Calculated properties

crystal; space group; system; theory; remark; result; measured
nickeline (NiAs); P63/mmc; -; DFT-PBE; -; volume 14.6 Å³ per atom; volume = 14.07 Å³/atom (diffraction)
face-centered cubic Pb; -; -; DFT-PBEsol; -; "density of states within about 0.2 eV of the Fermi level 0.493 states/eV per atom; mean Fermi velocity 14.25 10⁵ m/s; shear modulus (Hill average) 12.37 GPa; Young's modulus (Hill average) 34.12 GPa; elastic constant C11 55.34 GPa; elastic constant C12 43.12 GPa"; shear modulus = 5.4 GPa (approximate), Young's modulus = 16 GPa (thin rod), C11 = 48.8 GPa (single crystal, 293 K, isothermal), C12 = 41 GPa (single crystal, 298 K)
delafossite CuAlO2; R-3m; -; PBEsol+D3; -; "shear modulus (Hill average) 72.34 GPa; Young's modulus (Hill average) 192.1 GPa; elastic constant C11 319.0 GPa; elastic constant C12 76.59 GPa; elastic constant C13 87.76 GPa"; -
BaCu2S2; I4/mmm, no. 139; +2% biaxial strain in the (001) plane; PET-OMat-S+D3(BJ) (machine-learned potential); -; "energy relative to the unstrained cell 5.873 meV/atom; mean in-plane stress, positive in tension 2.124 GPa"; -
NaInSe2; R-3m, no. 166; -1.2% biaxial strain in the (0001) plane; DFT-PBE; -; calculated smallest direct gap 1.334 eV; -
CdCl2; R-3m, no. 166; -; PBE+D3(BJ); without LO-TO splitting; top optical phonon 224 cm⁻¹; -
CsAu3Te2; P-3m1, no. 164; -; WC; -; volume 32.7 Å³ per atom; -
zincblende Sn0.5Ge0.5; -; +3% biaxial strain in the (001) plane; SCAN; -; density of states within about 0.2 eV of the Fermi level 0.056 states/eV per atom; -
Cs2TeI6; Fm-3m, no. 225; at 0.5 GPa; DFT-r2SCAN; -; lowest optical phonon at the zone centre (negative if imaginary) 15.50 cm⁻¹; -
ordered Cd0.5Hg0.5S0.5Se0.5; P3m1, no. 156; -; PET-OMAD-S (machine-learned potential); -; volume 26.7 Å³ per atom; -
cubic Mg2Ge; -; -; DFT-PBEsol; -; "shear modulus (Hill average) 42.79 GPa; Young's modulus (Hill average) 101.3 GPa; elastic constant C11 113.0 GPa; elastic constant C12 23.71 GPa; elastic constant C44 41.61 GPa; Poisson's ratio (Hill average) 0.184"; shear modulus = 46.8 GPa (Voigt average from measured stiffnesses), C11 = 117.9 GPa, C12 = 23 GPa, C44 = 46.5 GPa
rutile GeO2; P4_2/mnm, no. 136; at 12 GPa; DFT-PBEsol; -; change in volume -4.589 %; -
Zr2RuC; P6_3/mmc, no. 194; -; DFT-PBEsol; -; "lowest optical phonon at the zone centre (negative if imaginary) 54.68 cm⁻¹; resistivity from phonons at 300 K (in the basal plane) 77.97 μΩ cm; resistivity from phonons at 300 K (along c) 45.96 μΩ cm; electron-phonon coupling constant λ 1.359; electrons' mean free path at 300 K 2.089 nm"; -
ordered Na0.25Li1.75Se; P-43m, no. 215; -; DFT (LDA); -; mean electron mass 0.38 electron masses; -
GaAl2SbAs2; I-4m2; -; PET-OMAD-S (machine-learned potential); -; "elastic constant C44 42.34 GPa; Poisson's ratio (Hill average) 0.269; Vickers hardness (empirical estimate) 4.878 GPa; longitudinal speed of sound in a polycrystal 4.817 km/s; transverse speed of sound in a polycrystal 2.708 km/s; elastic Debye temperature 307.5 K"; -
PdRh; P4/mmm; -; MACE-MPA-0 (machine-learned potential); -; energy of mixing from Pd and Rh in the Fm-3m structure 105.2 meV/atom; -